First-principles data

intermetallic Cu3Al (space group I4/mmm) by DFT-r2SCAN -> a-axis length 3.618 angstrom, length of lattice vector c 7.365 angstrom, density 7.497 g/cm^3, average nearest-neighbor distance 2.558 angstrom
intermetallic ScTiMn4 (space group F-43m) by DFT-r2SCAN (remark: doubtful) -> a-axis length 6.876 angstrom, density 6.385 g/cm^3, average nearest-neighbor distance 2.568 angstrom
FrAtBrCl (space group R3m) by DFT-r2SCAN -> a-axis length 6.617 angstrom, length of lattice vector c 13.03 angstrom, density 5.532 g/cm^3, average nearest-neighbor distance 2.957 angstrom, mean nearest-neighbour (NN) distance of astatine for a coordination number of 2 2.711 angstrom
TiSTe (space group P-3m1), -3% (0001) biaxial strain by r2SCAN+rVV10 -> a-axis length 3.454 angstrom, length of lattice vector c 12.72 angstrom, density 5.246 g/cm^3, average nearest-neighbor distance 2.578 angstrom, shortest S–X distance (X in the first shell) 2.435 angstrom, longest S–X distance (X = first-shell neighbor) 2.435 angstrom
CaZn2P2 (space group P-3m1), +3% uniaxial strain along [11-20] by DFT-r2SCAN -> a-axis length 4.026 angstrom, length of lattice vector c 6.772 angstrom, density 3.997 g/cm^3, average nearest-neighbor distance 2.521 angstrom, shortest Zn–X distance (X in the first shell) 2.422 angstrom, longest Zn–X distance (X = first-shell neighbor) 2.508 angstrom; vs measured: unstrained CaZn2P2 (P-3m1): a = 4.038, c = 6.836 Å (diffraction)
LaW2Si2C (space group P4/mmm) by DFT-r2SCAN -> a-axis length 4.228 angstrom, length of lattice vector c 5.497 angstrom, density 9.715 g/cm^3, average nearest-neighbor distance 2.335 angstrom, mean nearest-neighbour (NN) distance of silicon for a coordination number of 5 2.574 angstrom
molybdenum vanadium selenide MoVSe4 (space group P-6m2) by r2SCAN+D3(BJ) -> a-axis length 3.313 angstrom, length of lattice vector c 12.88 angstrom, density 6.279 g/cm^3, average nearest-neighbor distance 2.505 angstrom
bismuthinite (bismuth sulphide) (space group Pnma), +1.5% (100) biaxial strain by r2SCAN+D3(BJ) -> a-axis length 11.20 angstrom, lattice constant b 4.042 angstrom, length of lattice vector c 11.24 angstrom, density 6.710 g/cm^3, average nearest-neighbor distance 2.647 angstrom, shortest S–X distance (X in the first shell) 2.593 angstrom; vs measured: Bi2S3 (Pnma): a = 11.322 Å (powder X-ray diffraction, on the paper's own axes); unstrained Bi2S3 (bismuthinite, stibnite type, Pnma): density = 6.8081 g/cm³ (299 K, X-ray diffraction)
MgCdSTe (space group Pmm2) by DFT-r2SCAN -> a-axis length 4.348 angstrom, lattice constant b 4.376 angstrom, length of lattice vector c 6.058 angstrom, density 4.271 g/cm^3, average nearest-neighbor distance 2.586 angstrom, shortest Te–X distance (X in the first shell) 2.761 angstrom
Ta5V (space group Cmmm) by DFT-r2SCAN -> a-axis length 4.623 angstrom, lattice constant b 13.80 angstrom, length of lattice vector c 3.258 angstrom, density 15.27 g/cm^3, average nearest-neighbor distance 2.780 angstrom, shortest Ta–X distance (X in the first shell) 2.733 angstrom
francium cadmium hydride Fr2CdH4 (space group I4/mmm) by DFT-HSE06 -> a-axis length 4.486 angstrom, length of lattice vector c 15.16 angstrom, density 6.122 g/cm^3, average nearest-neighbor distance 2.355 angstrom, shortest H–X distance (X in the first shell) 1.927 angstrom, longest H–X distance (X = first-shell neighbor) 2.243 angstrom
SiS2 (space group P3221) by DFT-r2SCAN -> a-axis length 5.755 angstrom, length of lattice vector c 6.805 angstrom, density 2.353 g/cm^3, average nearest-neighbor distance 2.140 angstrom, shortest S–X distance (X in the first shell) 2.140 angstrom, longest S–X distance (X = first-shell neighbor) 2.145 angstrom; vs measured: SiS2 (orthorhombic, Ibam): density = 2.04 g/cm³